CsI2 (space group C2/m) by evGW0@r²SCAN → calculated minimum vertical band gap 3.498 eV
trigonal rubidium hafnium chloride (space group P-3m1) by DFT-LDA → calculated minimum vertical band gap 3.867 eV
tetragonal MgTl2SiTe4 (space group I-42m), uniaxial ε_[100] = +3%, ε_⊥ = 0 by DFT (PBEsol) → calculated minimum vertical band gap 0.519 eV
orthorhombic MgPb2Sn2S5 (space group Imm2), at the lattice parameters of MgPb2Sn2Se5 by HSE06 hybrid DFT (remark: doubtful: the cells may differ in a second way, such as a distortion that only some of them made, so their differences needn't come from the stated change) → calculated minimum vertical band gap 1.249 eV
wolframite-type MgMoO4 (space group P2/c), -3.6% biaxial strain in the (001) plane, other dimensions held by HSE06 hybrid DFT → calculated minimum vertical band gap 4.027 eV; vs observed: unstrained MgMoO4 (C2/m): band gap 4.97 eV (single crystal, optical absorption edge)
trigonal Mg2HgZn3Te6 (space group P3m1) by N12-SX → calculated minimum vertical band gap 1.372 eV
alpha-platinum(IV) oxide (space group P63mc), +2% equibiaxial strain in (0001) by HSE06+D3(BJ) → calculated minimum vertical band gap 3.513 eV
hexagonal LiF2H (space group P63/mmc) by rSCAN → calculated minimum vertical band gap 9.108 eV
tetragonal CaCu2SiSe4 (space group I-42m) by BEEF-vdW → calculated minimum vertical band gap 1.181 eV
tetragonal ordered Si0.5Ge0.1Sn0.4 (space group I-4m2) by HSE06 hybrid DFT → calculated minimum vertical band gap 0.792 eV
monoclinic ordered In0.25Al0.75P0.5Sb0.5 (space group Cm), shear strain of +2.25% between the [010] and [001] directions by HSE06 hybrid DFT → calculated minimum vertical band gap 1.296 eV, E_strained − E_unstrained 1.458 meV per atom, shear stress component 0.803 GPa
monoclinic ordered CsCdBr0.5Cl2.5 (space group Cm) by r²SCANh+SOC → calculated minimum vertical band gap 4.322 eV
2H-indium(III) arsenide, uniaxially strained by -1.6% along [0001] by evGW0@r²SCAN → calculated minimum vertical band gap 0.477 eV; vs observed: InAs (wurtzite, P63mc): band gap 0.44 eV (nanostructure, 300 K, polarized photocurrent spectroscopy)
trigonal SrCdO2 (space group P3121) by PBEsol0+SOC → calculated minimum vertical band gap 3.556 eV
tetragonal ordered LiIn0.5Ga0.5Se2 (space group I-42m) by r²SCAN+SOC → calculated minimum vertical band gap 1.646 eV
monoclinic Li2InYSe4 (space group P2/m) by DFT (PBEsol) → calculated minimum vertical band gap 0.773 eV
ScInN2 (space group Pmmn) by r²SCAN+rVV10 → calculated minimum vertical band gap 2.387 eV
tetragonal ordered ZnSn0.5Ge0.5P2 (space group I-4) by MN15 → calculated minimum vertical band gap 3.200 eV
fergusonite LuNbO4 (space group C2/c) by DD-r²SCANH → calculated minimum vertical band gap 6.116 eV
monoclinic In2BiSbS2 (space group Cm), uniaxially strained by -2% along [010] by vdW-DF3-opt2 → calculated minimum vertical band gap 0.750 eV
orthorhombic cesium peroxide (space group Cmce), uniaxial ε_[010] = +2.25%, ε_⊥ = 0 by GAM → calculated minimum vertical band gap 1.289 eV
orthorhombic SiPtO4 (space group Cmmm) by HSE06 hybrid DFT → calculated minimum vertical band gap 1.768 eV
rhombohedral HgMg2S2Se (space group R3m) by MVS → calculated minimum vertical band gap 1.979 eV
orthorhombic ordered Mg0.5Cd0.5S0.5Se0.5 (space group Pmm2), +0.8% equibiaxial strain in (010) by DD-RSH-CAM → calculated minimum vertical band gap 3.137 eV
monoclinic B4N3P (space group Cm), -0.5% equibiaxial strain in (001) by GW (G0W0 from r²SCAN) → calculated minimum vertical band gap 2.171 eV
trigonal Ca2SeH2 (space group P-3m1) by HSE06 hybrid DFT → calculated minimum vertical band gap 3.645 eV
trigonal GaAl2As3 (space group P3m1), +2% equibiaxial strain in (10-10) by PBE0-1/3 → calculated minimum vertical band gap 2.959 eV
zinc-blende cadmium telluride, uniaxially strained by +1.5% along [110] by RS-DDH → calculated minimum vertical band gap 1.420 eV; vs observed: unstrained CdTe (F-43m): band gap 1.44 eV (298 K)
tetragonal AgAl3P2Te2 (space group P-4m2), at the lattice parameters of AgAl3As2Te2 by DSH → calculated minimum vertical band gap 1.892 eV
tetragonal Fr2KBiH2F4 (space group I4/mmm) by HSE06 hybrid DFT → calculated minimum vertical band gap 3.414 eV, hole effective mass m_h* harmonically averaged over directions 1.015 m_0
monoclinic KMgCuS2 (space group P2/c), P = 3 GPa by HISS → calculated minimum vertical band gap 3.799 eV
trigonal NaLiSnF6 (space group P312) by HSE06 hybrid DFT → calculated minimum vertical band gap 7.786 eV